Simulation summary

Task: estimate the PBEsol result for rhombohedral Ti₃C in R-3c (on the lattice of Ti3O) (remark: without LO-TO splitting).
Answer: maximum zone-center phonon frequency (no LO-TO splitting) 676 1/cm

Q: What does PBEsol+D3(BJ)+SOC give for rhombohedral KYSSe in R3m (remark: without LO-TO splitting)?
A: The maximum zone-center phonon frequency (no LO-TO splitting) is 265 1/cm.

Task: estimate the PBEsol result for AcSCl in F-43m (-0.5% biaxial strain in the (111) plane) (remark: without LO-TO splitting).
Answer: maximum zone-center phonon frequency (no LO-TO splitting) 225 1/cm

Q: What does SevenNet-l3i5 (machine-learned potential) give for WRu3 in P63/mmc (on the lattice of TaRu3) (remark: without LO-TO splitting)?
A: The maximum zone-center phonon frequency (no LO-TO splitting) is 206 1/cm.

Q: What does r²SCAN give for tetragonal PtCoNi₂Si₂ in P4mm (on the lattice of PtPdNi2Si2) (remark: without LO-TO splitting)?
A: The maximum zone-center phonon frequency (no LO-TO splitting) is 447 1/cm.

Task: estimate the r²SCAN result for tetragonal K₂BaTa₂O₇ in I4/mmm (at 8 GPa) (remark: without LO-TO splitting).
Answer: maximum zone-center phonon frequency (no LO-TO splitting) 854 1/cm

Task: estimate the MACE-MPA-0 (machine-learned potential) result for Pt2Al in Cmc21 (on the lattice of Ni2Al) (remark: without LO-TO splitting).
Answer: maximum zone-center phonon frequency (no LO-TO splitting) 525 1/cm

Q: What does r²SCAN give for monoclinic Al₂HfO₅ in C2/c (remark: without LO-TO splitting)?
A: The maximum zone-center phonon frequency (no LO-TO splitting) is 819 1/cm.

Q: What does PET-MAD-S 1.6 (machine-learned potential) give for SiGe in P3m1 (+1.5% biaxial strain in the (0001) plane) (remark: without LO-TO splitting)?
A: The maximum zone-center phonon frequency (no LO-TO splitting) is 408 1/cm.
Experiment gives Si0.5Ge0.5 (diamond-type random alloy, Fd-3m) a highest zone-centre phonon of 490 cm⁻¹ (film, 300 K, Raman scattering).

Q: What does r²SCAN give for LiSrP in P-6m2 (remark: without LO-TO splitting)?
A: The maximum zone-center phonon frequency (no LO-TO splitting) is 426 1/cm.

Q: What does HSE06 give for cubic ordered HfGe₀.₂₅Sn₀.₇₅ in P-43m (on the lattice of Pb4GeSn3) (remark: without LO-TO splitting)?
A: The maximum zone-center phonon frequency (no LO-TO splitting) is 166 1/cm.

Q: What does r²SCAN give for tetragonal AgZn₂AlS₄ in I-42m (remark: without LO-TO splitting)?
A: The maximum zone-center phonon frequency (no LO-TO splitting) is 447 1/cm.